Computed values

defect chalcopyrite HgGa2S4 in I-4 by r2SCAN -> lattice constant a 5.585 angstrom, c lattice constant 10.266 angstrom; vs measured: a = 5.507, c = 10.23 Å (tetragonal)
nine-layer rhombohedral barium ruthenate by PBE -> lattice constant a 5.790 angstrom, c lattice constant 21.845 angstrom; vs measured: a = 5.747, c = 21.602 Å (9R)
triclinic copper(II) tungstate by MS2 -> single-crystal elastic constant C33 187 GPa, single-crystal elastic constant C44 75.1 GPa, single-crystal elastic constant C66 74.0 GPa
indium(I) iodide in Cmcm by HSEsol (remark: of the electrons alone, at long wavelengths) -> index of refraction 3.03, optical birefringence 0.277
FeB-type hafnium monosilicide by r2SCAN -> heat of formation -0.85 eV per atom; vs measured: formation enthalpy = -142.26 kJ/mol
BiKSe2 in R-3m by r²SCAN+D4 -> cell volume per atom 30.2 Å³/atom; vs measured: volume = 30.22 Å³/atom (298 K, diffraction)
B2 thallous chloride, on the r2SCAN+rVV10 structure by PBE0 -> theoretical E_g (direct) 3.37 eV; vs measured: smallest direct gap = 3.42 eV
hexagonal magnesium diboride by RPBE -> polycrystalline shear modulus G 114 GPa, isotropic modulus of elasticity E 270 GPa, isotropic Poisson's ratio 0.182, single-crystal elastic constant C11 408 GPa, single-crystal elastic constant C12 55.2 GPa, single-crystal elastic constant C13 32.3 GPa; vs measured: shear modulus = 115.6 GPa (polycrystal, 295 K, resonant ultrasound spectroscopy), Young's modulus = 272.5 GPa (ceramic, resonant ultrasound spectroscopy), Poisson's ratio = 0.181 (ceramic, resonant ultrasound spectroscopy)
delta-caesium lead iodide in Pnma, on the r2SCAN+rVV10 structure by r²SCAN0 -> theoretical band gap E_g 4.09 eV
chalcopyrite silver indium diselenide in I-42d by B3LYP -> cell volume per atom 29.8 Å³/atom; vs measured: volume = 27.00 Å³/atom (diffraction)
Ca3Fe2Si3O12 in Ia-3d by r²SCAN+U -> lattice constant a 12.071 angstrom; vs measured: a = 12.051 Å (andradite garnet, 100 K)
antifluorite rubidium sulphide by vdW-DF3-opt2 -> cell volume per atom 37.9 Å³/atom; vs measured: volume = 37.31 Å³/atom (diffraction)
Ba3Se9Ta2 in P21/c by PBE0 -> lattice constant a 7.405 angstrom, lattice constant b 12.546 angstrom, c lattice constant 17.809 angstrom, β angle 97.40 degrees; vs measured: a = 7.358, b = 12.374, c = 17.593 Å (monoclinic Ba3TM2Se9 type, 273 K, single-crystal XRD, on the paper's own axes)
Re4Si7 in Cm by revPBE -> lattice constant a 23.340 angstrom, lattice constant b 3.167 angstrom, c lattice constant 8.363 angstrom, β angle 92.82 degrees
roquesite (copper indium sulfide), on the r2SCAN structure by LC-ωPBE -> theoretical E_g (direct) 5.90 eV; vs measured: band gap = 1.53 eV (chalcopyrite, single crystal, 300 K, spectroscopic ellipsometry)
copper indium telluride in I-42d by MS2 -> cell volume per atom 29.6 Å³/atom; vs measured: volume = 29.33 Å³/atom (diffraction)
delafossite copper indium oxide in R-3m by RPBE (remark: the highest polar mode's) -> TO phonon frequency at Γ 554 cm⁻¹
Ca(OH)2 in P-3m1 by HSE06+D3 -> frequency of the highest optical mode at Γ with LO–TO splitting 3887 cm⁻¹
CsTmZnTe3 in Cmcm by vdW-DF3-opt2 -> heat of formation -1.09 eV per atom
LiInS2 in Pna21 by r2SCAN -> lattice constant a 6.934 angstrom, lattice constant b 8.095 angstrom, c lattice constant 6.527 angstrom; vs measured: a = 6.874, b = 8.033, c = 6.462 Å (orthorhombic wurtzite-type (beta-NaFeO2 type), Pna21 setting, X-ray diffraction, on the paper's own axes)
strontium lithium nitridoaluminate in P-1 by PBE0 -> cell volume per atom 11.4 Å³/atom
cubic nickel chromite by LDA -> heat of formation -1.79 eV per atom; vs measured: formation enthalpy = -1375.7 kJ/mol, or -2.0369 eV/atom (cubic, 298 K)
scheelite-type barium molybdate by PBE+D3 -> static dielectric constant ε_0 10.1; vs measured: static permittivity = 9.3 (ceramic, microwave frequency)
manganese niobate in Pbcn, on the r2SCAN+rVV10 structure by HSE06 (remark: on the structure from r²SCAN+rVV10) -> electronic dielectric constant 5.02
Pd3Si in Pnma by BLYP -> cell volume per atom 15.8 Å³/atom
CsCl-type IrLu by SCAN -> cell volume per atom 18.2 Å³/atom; vs measured: volume = 18.50 Å³/atom (diffraction)
magnesium thiogallate in C2/c by LDA -> lattice constant a 12.518 angstrom, lattice constant b 22.350 angstrom, c lattice constant 6.317 angstrom, β angle 108.84 degrees
Fe2MnGa in Fm-3m by vdW-DF2 -> cell volume per atom 12.2 Å³/atom
Ba2O7Si2Zn in C2/c by HSEsol -> theoretical band gap E_g 5.93 eV
Cr5Ge3 in I4/mcm by r2SCAN -> atomisation energy per atom 3.64 eV per atom
cubic Laves phase PrPt2 by r2SCAN -> lattice constant a 7.790 angstrom; vs measured: a = 7.709 Å
orthorhombic copper germanate by LDA -> electronic dielectric constant 7.70; vs measured: electronic permittivity = 3.5 (along x, axis labelled x in source)